| formula | symmetry | system | theory | remark | calculated band gap Eg [eV] | experimental value |
|---|---|---|---|---|---|---|
| GdAg12Cd5GaSn5Te12Se12 | #1 | - | DFT-HSE06 | - | 0.56 | - |
| BeSe (beryllium selenide) | #53 | - | r2SCANh | - | 1.79 | BeSe (adamantine, F-43m): band gap 4.3 eV (300 K) |
| GdAs31Te16Se32 | #8 | - | DFT-HSE06 | - | 1.00 | - |
| Si3O6S | #4 | - | DFT-r2SCAN | - | 2.53 | - |
| Mg4Se3Cl2 | Fdd2 | - | DFT-HSE06 | - | 3.21 | - |
| BaCuSF | #129 | - | DFT-HSE06 | - | 2.83 | optical gap 3.2 eV (at about 300 K) |
| SrLa2UO7 (strontium lanthanum uranium oxide) | #63 | - | PBE0 | - | 3.85 | - |
| ThSn2O4 (thorium tin oxide) | #139 | - | DFT-HSE06 | - | 2.03 | - |
| Mg11Cd5In2Se18 (magnesium cadmium indium selenide) | #1 | no spin | HSEsol | - | 0.90 | - |
| Pt6InAl intermetallic | #123 | - | r2SCAN+rVV10 | - | 0.00 | - |
| Sr4Bi2O (strontium bismuth oxide) | #107 | - | DFT-HSE06 | - | 1.44 | - |
| Dy10TiSi9O34 | #8 | - | DFT-HSE06 | 4f levels left out | 4.91 | - |
| LaZn3AlTi3O12 | #148 | - | evGW0 | - | 4.69 | - |
| Li2RhSb (lithium rhodium antimonide) | #216 | - | DFT-HSE06 | - | 0.00 | - |
| BiCuSc2Mo6O24 | #4 | - | DFT-HSE06 | - | 2.31 | - |
| KSb4I12Br7Cl24 | #1 | - | rev-vdW-DF2 | - | 0.35 | - |
| Sr2Al2Ge2Te | #166 | - | DFT-HSE06 | - | 0.10 | - |
| Zn3(BO3)2 | #58 | - | DFT-HSE06 | - | 4.80 | - |
| KYCd2S4 (potassium yttrium cadmium sulfide) | #160 | - | DFT-HSE06 | - | 2.97 | - |
| TlBaBiTeO6 | #129 | - | G0W0 with spin-orbit coupling | - | 2.82 | - |
| CuHg2Be2GaTe6 | #4 | - | DFT-HSE06 | - | 1.43 | - |
| GeTeO5 | #14 | - | DFT-HSE06 | - | 2.44 | - |
| Cs2HfO3 | Cmce | - | r2SCAN+rVV10 | - | 4.07 | - |
| delafossite CuGaO2 | #166 | - | DD-r2SCANH with spin-orbit coupling | - | 2.83 | band gap 2.55 eV (powder, optical absorption) |